## RuTiSrBaO6 (space group No. 216), +1.5% strain applied along the [111] axis
r2SCAN+D3(BJ) results
magnetization M: 0.20 Bohr magnetons per atom

## δ-AuSn (space group P63/mmc), -1% biaxial strain in the (0001) plane
r²SCAN results
strain component in the direction normal to (0001): 0.715 %

## GaNiZr4N2 (space group No. 187), under biaxial strain of +0.75% in the (0001) plane
GGA-PBEsol results
atomic volume: 15.2 A^3/atom

## Ga2Al2CoFe2 (space group No. 69), under biaxial strain of -4.5% in the (001) plane
PET-OMAD-S (machine-learned potential) results
atomic volume: 11.9 A^3/atom

## BiIn2Se (space group No. 123)
GAM results
computed band gap: 0.00 eV

## B2AsN (space group No. 160)
PET-MAD-S 1.6 (machine-learned potential) results
remark: doubtful: the cell is unstable against strain in DFT
elastic stiffness coefficient c11: 240.1 GPa
elastic stiffness coefficient c12: 219.2 GPa
elastic stiffness coefficient c13: 87.27 GPa
elastic stiffness coefficient c33: 549.2 GPa
elastic stiffness coefficient c44: 129.9 GPa

## I2Br (space group No. 5), -0.5% strain applied along the [100] axis
GW (G₀W₀@HSE06) results
remark: doubtful: the step to a band edge, which was taken from another method's bands, may not hold here
computed smallest direct gap: 3.196 eV

## inverse perovskite Sr3GeO (space group No. 62), under biaxial strain of +0.75% in the (001) plane
CHGNet 0.3.0+D3(BJ) (machine-learned potential) results
atomic volume: 25.7 A^3/atom
experiment: unstrained Sr3GeO (Pnma): volume = 25.73 Å³/atom (diffraction)

## xenon (Xe) (space group No. 194), under biaxial strain of -3.6% in the (0001) plane
rVV10 results
strain-induced change in total energy: 8.075 meV/atom
average in-plane normal stress (+ tensile, − compressive): -0.707 GPa

## Ti2NbCu6 (space group P6/mmm), at 4.5 GPa
SCAN+rVV10 results
atomic volume: 12.6 A^3/atom

## Pb2SnCdTe4 (space group R3m), R3m order with 30% unlike pairs
r²SCAN results
ΔEf: -0.42 eV per atom

## ZnCo3Mn5Nb3 (space group No. 156)
GGA-PBEsol results
atomic volume: 12.2 A^3/atom